With r2SCAN+rVV10, we obtain for cubic GeTe [Fm-3m] an isotropic shear modulus μ (Hill approximation) of 48.26 GPa, a VRH-averaged elastic modulus E of 111.2 GPa, a single-crystal elastic constant C11 of 169.7 GPa, a single-crystal elastic constant C12 of -4.98 GPa, a single-crystal elastic constant C44 of 31.72 GPa and a ν_VRH of 0.152. In experiments on GeTe (R3m), the shear modulus is 20 GPa (resonant ultrasound spectroscopy at room temperature) and the Poisson's ratio is 0.27 (resonant ultrasound spectroscopy at room temperature). In experiments on GeTe (rhombohedral, R3m), the Young's modulus is 58.5 GPa (ceramic, 300 K, derived from ultrasonic sound velocities). With DFT (PBEsol), we obtain for the (11-20) surface of CoNi5 [P-6m2] (3.7 Å film) a mean distance to the closest neighbouring atom of 2.308 Å, a slab thickness between the outermost nuclei of 2.284 Å and a minimum distance between any two atoms of 2.227 Å. Calculations on RuSnSe [P21/c, no. 14] with DFT (PBEsol) yield a mean atomic volume of 19.9 Å³ per atom. Calculations on the (001) surface of Y3Cu4Si2 [C2/m, no. 12] (7.7 Å slab) with DFT (r2SCAN) yield a work function Φ of 3.58 eV. With DFT (PBEsol), we obtain for the (10-11) surface of CaZn2Sb2 [P-3m1, no. 164] (13.6 Å slab) an E_vac − E_VBM of 3.93 eV. With hybrid DFT (HSE06), we obtain for Sr2CaIn2As4 [P-1, no. 2] a calculated max. energy gap near E_F of 0.754 eV and a calculated energy gap between occupied and unoccupied states of 0.754 eV. With PBEsol+DMFT, we obtain for the (001) surface of TiW2 [I4/mmm, no. 139] (4.7 Å slab) a highest long-lived on-site d-electron moment in the paramagnetic (PM) phase of 0.022 μB, a largest instantaneous d-shell moment m_inst of 1.581 μB and a quasiparticle mass renormalization of 1.017. With HSE06+D3(BJ), we obtain for Bi substituting for Mo in MoReSn2S8 [P-6m2] (1 in 4) (remark: doubtful: the cells may differ in a second way, such as a distortion that only some of them made, so their differences needn't come from the stated change) a mean density of states in a window of roughly ±0.4 eV centred on E_F of 0.118 states/eV per atom. With hybrid DFT (HSE06), we obtain for the (100) surface of In4AlSb5 [I-4m2] (4.6 Å film) a mean distance to the closest neighbouring atom of 2.743 Å, a slab thickness between the outermost nuclei of 3.202 Å and a minimum distance between any two atoms of 2.615 Å. With DFT-LDA, we obtain for ordered Ba0.5Sr0.5 [P63/mmc, no. 194] a mean density of states in a window of roughly ±0.4 eV centred on E_F of 1.583 states/eV per atom. Calculations on the (11-20) surface of Sc2BiS [R-3m, no. 166] (7.6 Å slab) with DFT (PBEsol) yield a work function Φ of 3.88 eV. With MS0, we obtain for the (110) surface of Pd2NiTe4 [C2/m] (7.6 Å film) a calculated bandgap energy of 0.00 eV. Calculations on a (100) surface slab of MoAlSb (thickness ≈ 9 Å, In substituted for the outermost Al) with DFT (PBEsol) yield a calculated bandgap energy of 0.00 eV. Calculations on the (10-10) surface of Sc3Ru3BP2 [P-62m] (11.3 Å film) with HSE12s yield a calculated bandgap energy of 0.00 eV. Calculations on the Pb_Au defect in delta-AuSn (1 of 16 replaced) with DFT (PBEsol) yield a ΔE_sub of 1.37 eV. Calculations on Mg2Cd2Zn4Te5Se3 [Pm, no. 6] with PET-OMat-S+D3(BJ) (machine-learned potential) yield a mean atomic volume of 28.6 Å³ per atom. With DFT (PBEsol), we obtain for the (10-10) surface of V4Au2CN [P-3m1, no. 164] (10.1 Å slab) a calculated bandgap energy of 0.00 eV. With hybrid DFT (HSE06), we obtain for the Ag_i^{×} defect in Ca4MgAg [P4/mmm, no. 123] (simulation box of 24 atoms) a mean density of states in a window of roughly ±0.4 eV centred on E_F of 0.695 states/eV per atom. Calculations on a two-dimensional crystal of CoFCl [P21/m, no. 11] (1 monolayer) with hybrid DFT (HSE06) yield an E_vac − E_VBM of 8.06 eV. Calculations on RbKCl2F12 [R-3, no. 148] with DD-RSH-CAM yield a calculated bandgap energy of 6.88 eV. With DFT-LDA, we obtain for the (100) surface of LaCoSi3 [I4mm, no. 107] (8.3 Å slab) a work function Φ of 4.09 eV. With HSE12s, we obtain for the Ca_In defect (11-fold site) in Pd2In3 [P-3m1, no. 164] (1 of 18 replaced) a mean density of states in a window of roughly ±0.4 eV centred on E_F of 0.264 states/eV per atom. With DFT (PBEsol), we obtain for YPt2Ni3 [P6/mmm] a magnetic moment per atom of 0.15 μ_B/atom. Calculations on the F_O defect in BaB2PbO6 [R-3, no. 148] (1 of 24 replaced) with DFT (r2SCAN) yield a net spin magnetic moment per cell of 1 μB and a maximum site-projected spin moment of 0.167 μB. Calculations on the (010) surface of K2PbSn2Se4 [C2/m, no. 12] (8.3 Å slab) with r2SCAN+rVV10 (remark: doubtful: it includes the strain energy of another functional's geometry) yield a γ_surf of 0.33 J m-2. With DFT (PBEsol), we obtain for VWO5 [P4/n] a power reflection coefficient at 589 nm of 19.21 %, a 589 nm refractive index of 2.480, a k at 589 nm of 0.409, a 193 nm refractive index of 1.559 and a k at 193 nm of 1.200. Calculations on K2MnCl4Br2 [I4/mmm] with WC yield a magnetic moment per atom of 0.33 μ_B/atom. Calculations on the v_Sr^{×} defect (site 1 of 3) in ordered Sr4.5Ca0.5Si3 [C2/m, no. 12] (simulation box of 32 atoms) with DFT (PBEsol) yield a mean density of states in a window of roughly ±0.4 eV centred on E_F of 0.675 states/eV per atom. With HISS, we obtain for the Be_Mg defect in magnesium tetraboride [Pnma, no. 62] (1 of 8 replaced) a calculated max. energy gap near E_F of 0.669 eV and a calculated energy gap between occupied and unoccupied states of 0.669 eV. With DFT-LDA, we obtain for the (010) surface of CaMnF6 [C2/m, no. 12] (11.4 Å slab) (remark: doubtful: it includes the strain energy of another functional's geometry) a γ_surf of 0.66 J m-2. Calculations on a neutral Al vacancy (site 1 of 4) in Al3P2As [P-4m2] (48-atom cell) with DFT (PBEsol) (remark: doubtful) yield a net spin magnetic moment per cell of 0.184 μB and a maximum site-projected spin moment of 0.024 μB. With DFT-LDA, we obtain for the Bi_Sb defect in Al7P4Sb3 [R3, no. 146] (1 of 12 replaced) a calculated max. energy gap near E_F of 1.149 eV and a calculated energy gap between occupied and unoccupied states of 1.149 eV.